| Crystal | Symmetry | System | Theory | Remark | Result | experiment |
|---|---|---|---|---|---|---|
| Ca2MnO6Ti | Fm-3m | - | SevenNet-0 (machine-learned potential) | not the ground state | compression modulus 148 GPa | - |
| RbK2Co2O4 | F222 | - | r2SCAN | - | net magnetic moment μ 0.0 μB/atom | - |
| PbCdSe2 | Pmn21 | - | WC | - | volume per atom 26 A^3/atom | - |
| WMoS4 | P-6m2 | -2% biaxial strain in the (0001) plane | PBE+D3(BJ) | - | calculated min. direct gap 1.772 eV | unstrained WMoS4 (alloy, P63/mmc): smallest direct gap 1.85 eV (photoluminescence) |
| AlIn5P6 | Cm | - | AM05 | doubtful: it includes the strain energy of another functional's geometry | formation energy per atom -0.3 eV atom⁻¹ | - |
| Ba3In2O6 | I4/mmm | [001] axis strained uniaxially by -2.4% | PBE | - | volume per atom 18 A^3/atom | unstrained Ba3In2O6 (I4/mmm): volume 17.29 Å³/atom (diffraction) |
| FePd9 | P-6m2 | on the lattice of FeCo9 | revPBE | - | electronic density of states near the Fermi level (within about 0.2 eV) 1.309 states/eV per atom; spin polarization P close to the Fermi level 5.87 %; maximum site-projected spin moment 2.479 Bohr magnetons | - |
| CrGe2Si2W | Amm2 | +1% isotropic strain within the (001) plane | PBE | - | volume per atom 14 A^3/atom | - |
| face-centered cubic silver | - | - | GFN1-xTB (tight binding) | - | volume per atom 19 A^3/atom | volume 17.05 Å³/atom (293 K, diffraction) |
| cobalt monoboride | Pnma | under 5 GPa pressure | r2SCAN | doubtful | electronic density of states near the Fermi level (within about 0.2 eV) 0.170 states/eV per atom | - |
| FeNi9Pt2 | P4/mmm | - | WC | - | electronic density of states near the Fermi level (within about 0.4 eV) 1.225 states/eV per atom; spin polarization P close to the Fermi level -53.37 %; maximum site-projected spin moment 2.904 Bohr magnetons | - |
| Ga2Ir2Sb2Y3 | C2/m | [001] axis strained uniaxially by +0.5% | SevenNet-0 (machine-learned potential) | - | volume per atom 21 A^3/atom | - |
| InGaAl2O6 | Cm | -3% uniaxial strain along [100] | PBE | doubtful | hole effective mass (harmonic mean over directions) 0.924 m0 | - |
| HZO | P-4m2 | [110] axis strained uniaxially by -0.8% | WC | doubtful | hole effective mass (harmonic mean over directions) 1.245 m0 | - |
| AsB2N | R3m | constrained to the B2NP lattice | TPSS | - | electronic density of states near the Fermi level (within about 0.2 eV) 0.081 states/eV per atom | - |
| Mo3Te8W | P-6m2 | ε = -3% along [11-20], all other strain components zero | LDA | - | strain energy per atom 10.77 meV/atom; uniaxial stress σ (positive in tension) -4.965 GPa | - |
| TaZr | Cmmm | - | PBEsol | - | volume per atom 19 A^3/atom | - |
| AgCoCu | P3m1 | +1.5% shear, axes [11-20] and [0001] | AM05 | - | electronic density of states near the Fermi level (within about 0.4 eV) 0.869 states/eV per atom; maximum site-projected spin moment 1.618 Bohr magnetons | - |
| GeSi3O8 | C2/m | +2% biaxial strain in the (100) plane | HSE06@PBE | - | calculated bandgap energy 5.5 eV | - |
| ice VIII (water) | - | - | GW (G0W0 from PBE) | - | calculated bandgap energy 8.6 eV | H2O (ice, P63/mmc): optical gap 7.4 eV (ultraviolet absorption edge) |
| NaCl-type ytterbium monoselenide | - | +3% isotropic strain within the (001) plane | TPSS | 4f levels left out | calculated bandgap energy 2.1 eV | unstrained YbSe (Fm-3m): optical gap 1.5 eV (optical absorption) |
| RuNiPt2 | P4/mmm | on the lattice of RuNiCu2 | revPBE | - | net magnetic moment μ 0.0 μB/atom | - |
| Ir5Sn7 | I4mm | -4.5% isotropic strain within the (001) plane | PET-OMAD-S (machine-learned potential) | - | volume per atom 19 A^3/atom | - |
| BiAs3Se3Te3 | - | sheet, on the lattice of BiSb3Se3Te3 | rSCAN | doubtful | electron affinity (EA) 5.0 eV | - |
| C5Hf4Zr | R-3m | under biaxial strain of -2.25% in the (0001) plane, other dimensions fixed | PBE | - | electronic density of states near the Fermi level (within about 0.2 eV) 0.140 states/eV per atom | - |
| HfTa2W2Zr | Pmma | - | r2SCAN | - | calculated bandgap energy 0.0 eV | - |
| GaB4P5 | Cm | - | PBE | doubtful | hole effective mass (harmonic mean over directions) 0.317 m0 | - |
| Cu5In3O4 | C2/m | - | vdW-DF-cx | - | formation energy per atom -0.4 eV atom⁻¹ | - |
| BiInNiZn | P3m1 | - | PBE | - | electronic density of states near the Fermi level (within about 0.2 eV) 0.392 states/eV per atom; mean carrier speed at the Fermi energy 8.134 10⁵ m/s | - |
| CdNi3O4 | Pm-3m | - | HSE06 | - | net magnetic moment μ 0.7 μB/atom | - |
| pyrite-type zinc diselenide | Pa-3 | - | PBEsol | - | volume per atom 20 A^3/atom | - |
| La2NiO4 | Cmce | - | PBE | not the ground state | density 6.925 g/cm^3; average nearest-neighbor distance ⟨d_NN⟩ 2.170 Å; a-axis lattice constant 5.406 Å; b 12.71 Å; lattice parameter c 5.593 Å; Ni-site bond length averaged over the 4 nearest neighbours 1.951 Å | a = 5.45, b = 12.512, c = 5.527 Å (diffraction, on the paper's own axes); La2NiO4 (Fmmm): density 7.02 g/cm³ (powder, 298 K, from literature cell parameters, X-ray density) |